[r²SCAN] Ti2NbO3 [P-62m, no. 189]: maximum on-site magnetic moment = 0.33 Bohr magnetons, magnetisation μ_0M = 0.00 T, magnitude of the spin polarisation P at the Fermi energy = 0.0 %, energy gain of the FM state over the most stable alternative spin configuration = -5 meV per magnetic atom
[r²SCAN] PaTi2O2 [Cmmm]: incompressibility = 193 GPa
[r²SCAN] Lu2HgF8 [Cm, no. 8]: ρ_calc = 8.53 g/cc, decomposition energy ΔE_d (compound minus competing phases) = 46 meV/atom, cohesive energy of the solid = 5.06 eV atom⁻¹
[r²SCAN] Na2NiO2 [Immm, no. 71], spin polarization neglected: average volume per atom = 12.1 A^3/atom; vs measured: Na2NiO2 (Cmc21): volume = 11.84 Å³/atom (diffraction)
[r2SCAN+U] MnVO(PO4) [C2/c, no. 15]: theoretical E_g = 1.38 eV
[r²SCAN] Zr2MnCo2Ga [R-3m, no. 166] (remark: the magnetic order is undecided): maximum on-site magnetic moment = 3.06 Bohr magnetons, magnetisation μ_0M = 0.06 T, magnitude of the spin polarisation P at the Fermi energy = 7 %, energy gain of the FM state over the most stable alternative spin configuration = -34 meV per magnetic atom
[r2SCAN+U] iron orthotitanate [C2/m, no. 12]: E_f = -2.25 eV atom⁻¹; vs measured: Fe2TiO4 (ulvospinel, Fd-3m): formation enthalpy = -1497.4 kJ/mol, or -2.2171 eV/atom (298.15 K)
[optB86b-vdW] Tm(OH)3 [Cc]: ρ_calc = 5.55 g/cc, decomposition energy ΔE_d (compound minus competing phases) = 24 meV/atom; vs measured: Tm(OH)3 (P63/m): density = 6.28 g/cm³
[r2SCAN+U+rVV10] KLaCo2O5 [P4/mmm, no. 123]: ρ_calc = 5.38 g/cc
[r²SCAN] RaSrHfO4 [C2/m, no. 12]: E_f = -3.34 eV atom⁻¹
[r2SCAN+U] SrCr3O4 [Pm-3n, no. 223]: maximum on-site magnetic moment = 2.91 Bohr magnetons, magnetisation μ_0M = 0.00 T
[HSE] LaHCl2 [P63/mmc]: decomposition energy ΔE_d (compound minus competing phases) = -40 meV/atom
[r2SCAN+U] cobalt(III) fluoride [Ccce, no. 68]: ρ_calc = 3.83 g/cc, decomposition energy ΔE_d (compound minus competing phases) = 5 meV/atom; vs measured: CoF3 (phase not stated): density = 3.88 g/cm³ (hexagonal crystals)
[r2SCAN+rVV10] K2CuAs [Cmcm, no. 63]: magnetic moment per atom = 0.00 μB/atom
[GGA-PBE] YW2B6 [Immm, no. 71]: average volume per atom = 10.4 A^3/atom
[GGA-PBE] Pb2Ge3O8 [C2/m, no. 12]: ρ_calc = 6.83 g/cc, decomposition energy ΔE_d (compound minus competing phases) = 33 meV/atom, cohesive energy of the solid = 4.71 eV atom⁻¹
[r²SCAN] MnFe2Sn2O7(OH)3 [Pmn2_1, no. 31]: theoretical min. direct gap = 0.90 eV
[HSE] CdZnGeS4 [I-4, no. 82]: average volume per atom = 23.6 A^3/atom
[GGA-PBE] NaCu2O3 [Cmmm, no. 65]: ρ_calc = 4.33 g/cc, cohesive energy of the solid = 3.69 eV atom⁻¹
[GGA-PBEsol] PrInN2 [Pna21] (remark: 4f levels left out): theoretical E_g = 1.35 eV
[r2SCAN+rVV10] (CNCl)4(CCl4) [P-4, no. 81]: E_f = 0.14 eV atom⁻¹
[r2SCAN+rVV10] KPtBe2 [R-3m, no. 166]: ρ_calc = 5.36 g/cc, decomposition energy ΔE_d (compound minus competing phases) = 202 meV/atom, cohesive energy of the solid = 3.97 eV atom⁻¹, D(E_F) = 0.36 per eV per atom
[r²SCAN] platinum diselenide [P-3m1, no. 164]: ρ_calc = 8.40 g/cc, decomposition energy ΔE_d (compound minus competing phases) = -114 meV/atom, cohesive energy of the solid = 4.04 eV atom⁻¹; vs measured: density = 9.53 g/cm³
[r2SCAN+U] CeCu3Co4O12 [Im-3, no. 204]: shear modulus of elasticity = 113 GPa, modulus of elasticity = 290 GPa
[r2SCAN+rVV10] NiP [I4/mmm], no spin: E_f = -0.37 eV atom⁻¹
[HSE] chalcopyrite copper indium telluride: average volume per atom = 30.6 A^3/atom; vs measured: volume = 29.33 Å³/atom (diffraction)
[r²SCAN] La2Fe5Ni12 [P6_3/mmc, no. 194]: E_f = -0.13 eV atom⁻¹
[r2SCAN+rVV10] K3ReH6 [Fm-3m]: ρ_calc = 3.38 g/cc, cohesive energy of the solid = 2.61 eV atom⁻¹
[r2SCAN+U] MnVO4 [Cc, no. 9]: magnetic moment per atom = 0.67 μB/atom
[r2SCAN+rVV10] AcScSb [I4/mmm, no. 139]: maximum on-site magnetic moment = 0.56 Bohr magnetons, magnetisation μ_0M = 0.07 T, magnitude of the spin polarisation P at the Fermi energy = 23 %, energy gain of the FM state over the most stable alternative spin configuration = -8 meV per magnetic atom
[r²SCAN] LaPd3S4 [Pm-3n, no. 223]: magnetic moment per atom = 0.00 μB/atom
[r²SCAN] NH4FeF4 [I-4c2, no. 120]: ρ_calc = 2.75 g/cc, decomposition energy ΔE_d (compound minus competing phases) = -11 meV/atom, cohesive energy of the solid = 3.87 eV atom⁻¹